Simulation summary

Formula; Space group; System; experimental value; Functional; Remark; Result
Sc2YLaO6; R32; -; -; PBE; -; hole effective mass (harmonic mean over directions) 0.826 m_0
LiMnPO4; Pnma; +3% uniaxial strain along [001], other dimensions held; unstrained LiMnPO4 (olivine, Pnma): ordered moment = 4.29 μB (for Mn); PBEsol; not the ground state; "hole effective mass (harmonic mean over directions) 2.953 m_0; maximum site-projected spin moment 4.509 μB; E(ε) − E(0) 4.152 meV/atom; tension-positive uniaxial stress 4.658 GPa"
GeTi2SnO6; P4/mmm; -; -; PBEsol; -; "hole effective mass (harmonic mean over directions) 0.363 m_0; VRH shear modulus G 86.88 GPa; polycrystalline Young's modulus (Hill) 226.8 GPa; second-order elastic constant C11 326.1 GPa; second-order elastic constant C12 131.4 GPa"
Zr2ThO6; P-31m; -; -; r2SCAN; doubtful; hole effective mass (harmonic mean over directions) 1.406 m_0
Zr2SrPbO6; Amm2; in the BaSrZr2O6 lattice; -; vdW-DF2; -; hole effective mass (harmonic mean over directions) 1.553 m_0
BiSrSe2F; -; nanosheet, in the SrBiS2F lattice; -; PBEsol; -; hole effective mass (harmonic mean over directions) 0.139 m_0
Cd5HgS6; Cm; -; -; r2SCAN; -; hole effective mass (harmonic mean over directions) 0.301 m_0
Al2SeS; R3m; -; -; SCAN; -; hole effective mass (harmonic mean over directions) 0.531 m_0